DFT results

When Nb3VZn2C2 in #156 is calculated with WC, the electronic density of states near the Fermi level (within about 0.2 eV) is 0.469 states/eV per atom.
We ran DFT (PBEsol) on LiAgZnSiSe3Te in #1 and found that its θ_D from elastic constants is 215.1 K.
We ran DFT (PBEsol) on Mg6SnO8 in #225 and found that its Voigt-Reuss-Hill Poisson ratio ν_VRH is 0.211, its aggregate compressional wave velocity V_P is 7.838 km/s, its v_t (polycrystal) is 4.741 km/s and its θ_D from elastic constants is 714.1 K.
We ran optB88-vdW on K2B2ZrO6 in #166 and found that its volume is 12.8 A^3/atom. Experimentally, K2B2ZrO6 (R-3m) has a volume of 12.83 Å³/atom (diffraction).
When Hf2TiRu3Al6 in #44 is calculated with DFT-LDA, the volume is 14.7 A^3/atom.
We ran r2SCAN+D3(BJ)-ATM on Ti2TaNbCu8 in #12 and found that its electronic density of states near the Fermi level (within about 0.4 eV) is 0.416 states/eV per atom and its ΔH_mix relative to TiNbCu4 (Immm) and TiTaCu4 (Immm) is 0.303 meV atom⁻¹.
When OsCuAl in #129 is calculated with r2SCAN meta-GGA, the volume is 13.1 A^3/atom.
We ran SevenNet-l3i5+D3(BJ) (machine-learned potential) on double perovskite Cs2AgTlCl6 and found that its max. Γ phonon freq. (computed cell) is 239.2 cm-1.